DFT results

formula	space group	system	functional	remark	result	expt.
cubic Ba$_2$AuBi	Fm$\bar{3}$m, No. 225	-	r²SCAN+rVV10	-	bulk modulus B 35 GPa	-
rhombohedral BeZr$_6$Cl$_{12}$	R$\bar{3}$, No. 148	-	r2SCAN	-	volume per atom 26 Å³ per atom	-
rhombohedral In$_7$B$_6$Se$_6$	R$\bar{3}$, No. 148	-	r2SCAN	-	total magnetic moment per atom 0.0 μB per atom	-
Sb4Se5S	R3m	-	r²SCAN+rVV10	-	volume per atom 27 Å³ per atom	-
tetragonal LiZn$_2$Ga$_5$P$_8$H$_4$	I$\bar{4}$m2, No. 119	-	r²SCANh	-	enthalpy of formation -0.4 eV per atom	-
tetragonal CuAlSi$_2$As$_4$	I$\bar{4}$, No. 82	temperature: 300	HSE06	-	lattice thermal conductivity along the most conductive direction at 300 K from the Boltzmann transport equation with HSE06 30.35 W/(m·K); κ$_L$,avg (300 K, isotopically pure, BTE, HSE06) 29.52 W/(m·K); fractional four-phonon scattering rate Γ$_4$/Γ$_{tot}$ of heat-carrying phonons at 300 K from the HSE06 Boltzmann transport equation (BTE) 11.3 %; mean free path above which phonons carry half of the heat at 300 K (Boltzmann transport, HSE06) 383.7 nm; lattice thermal conductivity κ$_a$ at 300 K (Boltzmann transport, HSE06 hybrid functional) 30.35 W/(m·K); κ$_{ph}$,b (300 K, HSE06 BTE) 30.35 W/(m·K)	-
Y2S3	C2/m	temperature: 300	Boltzmann equation in r²SCAN	-	direction-averaged lattice contribution to the thermal conductivity at 300 K from Boltzmann transport theory at the r2SCAN level 4.24 W/(m·K); minimum over directions of the r2SCAN lattice thermal conductivity (LTC) at 300 K 1.82 W/(m·K); lattice thermal conductivity anisotropy κ$_{max}$/κ$_{min}$ at 300 K (r2SCAN) 3.8; mean phonon Γ/ω (r2SCAN, 300 K) 1.4 %; ratio of coherence conductivity κ$_c$ to total lattice thermal conductivity κ$_L$ at 300 K (BTE with the r2SCAN functional) 6.74 %	-
monoclinic Cu$_2$ZnSiTeS$_3$	Cm, No. 8	-	phonons at Γ and the response to a field (r²SCAN)	-	relative permittivity ε$_r$ (static, AMSET input) 10.2; effective POP energy 34 meV	-
TiV2O7	Pa-3	-	r2SCAN	-	ρ 2.77 g/cc; energy above the convex hull of competing phases -20 meV atom⁻¹; cohesive energy E$_c$ 6.14 eV per atom	-
orthorhombic Si$_2$P$_2$S	Cmc2$_1$, No. 36	-	r²SCAN+rVV10	-	G-modulus 41 GPa; elastic modulus (E) 97 GPa	-
monoclinic Li$_3$La$_5$Ti$_6$Nb$_2$O$_{26}$	P2, No. 3	-	r2SCAN	-	enthalpy of formation -3.3 eV per atom	-
orthorhombic NaCoPtO$_4$(001) surface	Imma, No. 74	spin-unpolarized	r2SCAN	may be polar	E$_{surf}$ 1.4 J m⁻²	-
TlBa2PbTi2Nb2O12	P-4m2	(102) surface	r2SCAN	-	E$_{surf}$ 1.0 J m⁻²	-
MnCoGa2	P21/c	-	r2SCAN	-	max. atomic moment 3.81 μ_B; saturation magnetisation μ_0M_s 0.00 T; magnitude of the spin polarisation P at the Fermi energy 0.00 %; energy of the lowest non-ferromagnetic order relative to the ferromagnetic state -16.9 meV per magnetic atom	MnCoGa2 (Fm-3m): saturation moment per atom = 0.335 μB (5 K, magnetometry)
Al2SbAs	I-42d	temperature: 300	r2SCAN	-	lattice thermal conductivity along the c axis at 300 K (BTE, r2SCAN) 40.73 W/(m·K); relative increase in r²SCAN κ$_{lat}$ at T = 300 K on removing phonon-isotope scattering 2.4 %	-
trigonal Nb$_3$TeBr$_3$Cl$_4$	P3m1, No. 156	-	r²SCAN, static, by perturbation theory	-	maximum static SHG coefficient for parallel polarizations 209.34 pm/V; static powder d$_{eff}$ 85.27 pm/V	-
Mg5In6	C2/m	(20-1) surface	r2SCAN	-	E$_{surf}$ 0.5 J m⁻²	-
hexagonal TiBeGe(20$\bar{2}$3) surface	P6$_3$/mmc, No. 194	-	r2SCAN	-	E$_{surf}$ 1.8 J m⁻²	-
orthorhombic lead antimonate	Ima2, No. 46	temperature: 300	HSE06	-	lattice thermal cond. κ$_{latt}$ ∥ c (T = 300 K, HSE06, Boltzmann eq.) 1.64 W/(m·K)	-
tetragonal Y$_2$BC$_2$	I4/mmm, No. 139	-	r2SCAN	-	ρ(300 K) for 8 nm × 8 nm wire from r2SCAN 22.4 micro-ohm cm	-
orthorhombic (OF$_2$)(PF$_5$)	Pmn2$_1$, No. 31	-	HSE06	-	calculated direct gap E$_g$^dir 5.79 eV	-
rhombohedral K$_2$Cu$_3$S$_2$Cl	R$\bar{3}$m, No. 166	-	r²SCAN+rVV10	-	volume per atom 24 Å³ per atom	-
orthorhombic GdMnCu$_4$	Cmmm, No. 65	-	r2SCAN	-	volume per atom 15 Å³ per atom	-
rhombohedral Nb$_3$V$_3$Si$_2$	R32, No. 155	-	r2SCAN	-	total magnetic moment per atom 0.3 μB per atom	-
orthorhombic ZnHfN$_2$(110) surface	Pna2$_1$, No. 33	-	r2SCAN	-	ionization potential 4.5 eV	-
TaNbSiTe4	P21	-	HSE06	-	calculated band gap 0.3 eV	-
tetragonal Tl$_2$SnTe$_5$	I4/mcm, No. 140	-	r²SCAN+rVV10	-	bulk modulus B 27 GPa	-
tetragonal Nb$_3$Tc$_4$Al$_2$	I4/mmm, No. 139	-	r2SCAN	-	ρ 8.68 g/cc; energy above the convex hull of competing phases -12 meV atom⁻¹; cohesive energy E$_c$ 6.19 eV per atom; density of states at the Fermi level 0.42 per eV per atom	-
LiCa3Mg5P5S	P3m1	-	an independent-particle absorption spectrum (r²SCAN, shifted to G0W0's gap)	-	calculated absorption onset relative to the band gap 1.00 eV; optical birefringence at 589 nm 0.029; index of refraction at 589 nm 2.58	-
orthorhombic Y$_2$BiTe$_4$	Imma, No. 74	-	r²SCAN+rVV10	-	enthalpy of formation -1.2 eV per atom	-
trigonal Re$_3$CO	P$\bar{3}$m1, No. 164	-	Meep, on r²SCAN	-	365 nm extinction ratio as a wire-grid polarizer 40.5 dB; WGP transmittance at 365 nm 61 %	-
tetragonal KSrP	P4/nmm, No. 129	-	r2SCAN	-	clamped-ion permittivity ε$_∞$ computed with the r2SCAN functional 5.02	-